First-principles data

Task: estimate the GW (G0W0 from PBE) result for ZnSiN2 (P3m1) (+2.25% shear strain between [11-20] and [1-100]).
Answer: calculated direct band gap 1.662 eV

Task: estimate the PET-MAD-S 1.6 (machine-learned potential) result for AgCuNiSn (F-43m) (+1.5% biaxial strain in the (001) plane).
Answer: volume per atom 15.0 Å^3/atom

Task: estimate the rigid-ion Morse (force field) result for MgZn$_{4}$O$_{5}$ (R3m) (+4.5% isotropic strain within the (0001) plane).
Answer: total energy per atom referenced to zero strain 34.34 meV atom⁻¹ and mean in-plane stress σ$_{∥}$ (positive = tensile) 9.976 GPa

Task: estimate the MACE-MPA-0 (machine-learned potential) result for SrCa$_{2}$Cu$_{3}$O$_{6}$ (Cmmm).
Answer: volume per atom 12.6 Å^3/atom

Task: estimate the revPBE+D3(BJ) result for Sn$_{2}$GeSiO$_{8}$ (P2/m) (+4.5% isotropic strain within the (001) plane).
Answer: calculated E$_{g}$ 0.74 eV

Task: estimate the SCAN result for VGeSi (I4mm) (remark: doubtful: it includes the strain energy of another functional's geometry).
Answer: E$_{f}$ -0.24 eV atom⁻¹

When Pt2Si (I4/mmm) at ambient pressure is measured, the volume is 15.49 Å³/atom (diffraction).
Task: estimate the AM05 result for Pt$_{2}$Si (P6$_{3}$/mmc) (under an applied pressure of 20 GPa).
Answer: volume per atom 13.3 Å^3/atom

Q: What does GLLB-SC give for natroxalate (NaCO2) (-1% uniaxial strain parallel to [010])?
A: The calculated E$_{g}$ is 5.80 eV.

Task: estimate the GGA-PBEsol result for clinocervantite (SbO$_{2}$) (ε_[001] = +1.6%, uniaxial).
Answer: distance from Sb to its farthest first-shell neighbor 2.223 Å and average transverse strain -0.188 %

Task: estimate the PBE+D3(BJ) result for GaB$_{7}$N$_{7}$P (Imm2).
Answer: volume per atom 10.5 Å^3/atom

Task: estimate the PET-OMat-S (machine-learned potential) result for Sn2SSe3 (P-3m1) (P-3m1 order with 12% unlike pairs) (remark: doubtful: it includes the strain energy of another functional's geometry).
Answer: E$_{f}$ -0.32 eV atom⁻¹

Q: What does PET-OMat-S (machine-learned potential) give for Sc3CdB (Pm-3m) (at 6 GPa)?
A: The volume per atom is 19.4 Å^3/atom.

Task: estimate the DFT-LDA result for Ta$_{3}$Nb$_{3}$C$_{4}$ (P3m1).
Answer: volume per atom 12.8 Å^3/atom

Task: estimate the GGA-PBEsol result for Fe2Co (Fmmm).
Answer: average v$_{F}$ 3.542 10⁵ m/s, spin polarization around the Fermi energy -29.65 % and largest local magnetic moment (spin contribution) 2.433 Bohr magnetons

Q: What does GGA-PBE give for FePtAs (P$\bar{6}$2m) (-1.2% isotropic strain within the (0001) plane)?
A: The volume per atom is 14.9 Å^3/atom.

Measurements on ScN (Fm-3m) find a highest zone-centre phonon of 340.7 cm⁻¹ (film, spectroscopic ellipsometry).
Q: What does PET-OMat-S (machine-learned potential) give for rock-salt ScN (Fm-3m) (on the lattice of HfN) (remark: without LO-TO splitting)?
A: The highest phonon wavenumber at q = 0 (without LO–TO splitting) is 267 cm-1.